Benchmark for Cs2Mg(H2P2O7)2·2H2O (P-1)

Volume: calculated: r2SCAN 12.56 Å³/atom | experiment: 12.67 Å³/atom (173 K, diffraction)